Calculated properties

r2SCAN meta-GGA predicts that the (11-22) face of Hf5Ge3 in No. 193 has a WF of 3.84 eV.

r2SCAN+rVV10 predicts that the (001) face of Sr2Bi2O2S3 in No. 12 has an E_surf of 0.58 J/m2.

r2SCAN+rVV10 predicts that ordered Mg0.2Cd0.8O in No. 82 has a bulk modulus B of 114 GPa.

HSE06 hybrid DFT predicts that RbO3 in No. 14 has a calculated minimum vertical gap between the valence and conduction bands of 3.32 eV and a calculated band gap in the presence of spin-orbit coupling of 3.27 eV.

r2SCAN meta-GGA gives the (0001) face of NaAlP2S6 in No. 163 an E_surf of 0.03 J/m2.

r2SCAN+rVV10 gives ZrGeTe3 in No. 62 a Λ at κ_cum/κ_L = 0.5 (r2SCAN phonon BTE, 300 K) of 15.2 nm and a τ_4ph⁻¹/τ_tot⁻¹ for heat-carrying modes (r2SCAN-BTE, T = 300 K) of 9.6 %.

r2SCAN meta-GGA predicts that the (01-12) face of AlAsO4 in No. 152 has an E_surf of 0.86 J/m2.

r2SCAN+rVV10 predicts that Sc5Te8 in No. 12 has an E_form of -1.36 eV per atom.

r2SCAN meta-GGA gives Mg3Nb6O11 in No. 164 a low-frequency dielectric constant of 12.9.

HSE06 hybrid DFT predicts that CdSnTeO6 in P312 has a calculated minimum vertical gap between the valence and conduction bands of 3.76 eV, a density of 6.47 g/cm3 and an energy relative to competing phases of 22 meV/atom.

r2SCAN+rVV10 gives Nd2(CN2)NCl in No. 65 a modulus of rigidity (G) of 25 GPa and a Young's modulus of elasticity of 70 GPa.

r2SCAN+U gives Sr2NiTeO6 in No. 87 a density of 6.12 g/cm3 and an energy relative to competing phases of -28 meV/atom. When Sr2NiTeO6 (monoclinic distorted perovskite, C2/m) is measured, the density is 6.15 g/cm³ (X-ray density, X-ray diffraction).

r2SCAN with the coupling to phonons predicts that Zr3NbC in C2/m has a r2SCAN electronic specific heat coefficient γ, including any spin-orbit correction of 9.63 mJ/(mol K²).

DFT (PBEsol) predicts that Y3In5 in No. 63 has an ω_log of 10.4 meV and an electron–phonon coupling constant times mean square phonon energy of 60 meV².

Boltzmann equation in the hybrid HSE06 predicts that LiRuF6 in R-3 has a phonon ⟨Γ/ω⟩ at 300 K (HSE06, BTE) of 18.00 %.

r2SCAN meta-GGA gives LaVN3 in No. 12 an electronic part of the relative permittivity at the r²SCAN level of 14.01.

HSE06 hybrid DFT gives LaZnSbO in No. 129 a calculated minimum vertical gap between the valence and conduction bands of 0.59 eV.

HSE06 hybrid DFT gives Mo3Zn3N in No. 227 a calculated VBM–CBM gap of 0.00 eV.

isotropic Eliashberg theory in r2SCAN gives CaMg4Cu2 in P42/mnm a T_c (isotropic Migdal–Eliashberg) of 0.0 K.

r2SCAN, without spin-orbit coupling, over all directions predicts that CaMg2As2 in P-3m1 has a CBM effective mass of 0.41 m0.

Boltzmann equation in r2SCAN, with K's mass set to 133 gives KDyTe2 in No. 166 (temperature: 300, grain: 20, mass of: K, mass: 133.0) an orientation-averaged phonon thermal conductivity at 300 K from the Boltzmann transport equation using r²SCAN and a modified mass for one element of 2.00 W/(m K), a lattice thermal conductivity along the most conductive direction at 300 K (BTE, r2SCAN, atomic mass of one element changed) of 2.29 W/(m K), a r2SCAN BTE phonon thermal conductivity κ_ph in the direction of poorest heat conduction at 300 K, with one element assigned a different mass of 1.43 W/(m K), a ratio of κ_ph along the most conductive direction to that along the least conductive at 300 K with one element assigned a different mass (Boltzmann transport, r²SCAN meta-GGA) of 1.60, a mean phonon thermal conductivity of the isotopically pure crystal at 300 K from the Boltzmann transport equation in r2SCAN, with the mass of one element altered of 2.02 W/(m K) and an average frequency-normalised phonon broadening at 300 K from Boltzmann transport in r2SCAN with a modified mass for one element of 1.64 %.

r2SCAN meta-GGA gives Th3Si2S in No. 71 a bulk modulus B of 98 GPa.

Boltzmann equation in r2SCAN+U predicts that delafossite CuFeO2 in No. 166 (remark: without scattering by spins) has a κ_lat anisotropy ratio (max/min) at 300 K from BTE calculations using r2SCAN with a Hubbard U correction of 1.90, a lattice thermal conductivity along the least conductive direction at 300 K (BTE, r2SCAN+U) of 17.14 W/(m K) and a r2SCAN+U direction-averaged lattice thermal conductivity κ_L at 300 K of 22.3 W/(m K). As measured, CuFeO2 (R-3m) has a thermal conductivity of 8.6 W/(m K) (301 K).

r2SCAN+rVV10 gives the (110) face of TaW3 in No. 71 a WF of 4.50 eV.